formula; symmetry; theory; r2SCAN-calculated gap including spin-orbit effects [eV]; measured
rhombohedral LiSr3AuO6; R-3c, rhombohedral; r²SCAN with spin–orbit coupling; 2.54; -
triclinic TlIn2AlF6; P-1, triclinic; r²SCAN with spin–orbit coupling; 2.29; -
monoclinic TcO3Cl; P2_1/c, monoclinic; r²SCAN with spin–orbit coupling; 3.33; -
orthorhombic magnesium selenide (MgSe); Pmmn, orthorhombic; r²SCAN with spin–orbit coupling; 3.24; MgSe (zincblende, F-43m): band gap 4.0 eV
Cs2TlSb; P21/m; r²SCAN with spin–orbit coupling; 0.54; -
rhombohedral CaBi2O4; R3m, rhombohedral; r²SCAN with spin–orbit coupling; 1.47; -
monoclinic C27H18Br2; C2, monoclinic; r²SCAN with spin–orbit coupling; 3.33; -
triclinic ZnF6; P-1, triclinic; r²SCAN with spin–orbit coupling; 1.75; -
rhombohedral Ba3Lu4O9; R32, rhombohedral; r²SCAN with spin–orbit coupling; 3.41; Ba3Lu4O9 (R3): band gap 5.64 eV (powder, diffuse reflectance)
SrAuScTe3; Cmcm; r²SCAN with spin–orbit coupling; 0.37; -
Mg6HfO8; Fm-3m; r²SCAN with spin–orbit coupling; 5.25; -
Pb4O2SBr2; C2/m; r²SCAN with spin–orbit coupling; 1.79; -
SiO2; P21/c; r²SCAN with spin–orbit coupling; 6.38; SiO2 (phase not stated): band gap 9.0 eV (indirect)
monoclinic K2MgZrSe4; P2/m, monoclinic; r²SCAN with spin–orbit coupling; 1.01; -
tetragonal RbCaAs; P4/nmm, tetragonal; r²SCAN with spin–orbit coupling; 1.91; -
tetragonal K4TlBr5; I4/m, tetragonal; r²SCAN with spin–orbit coupling; 3.64; -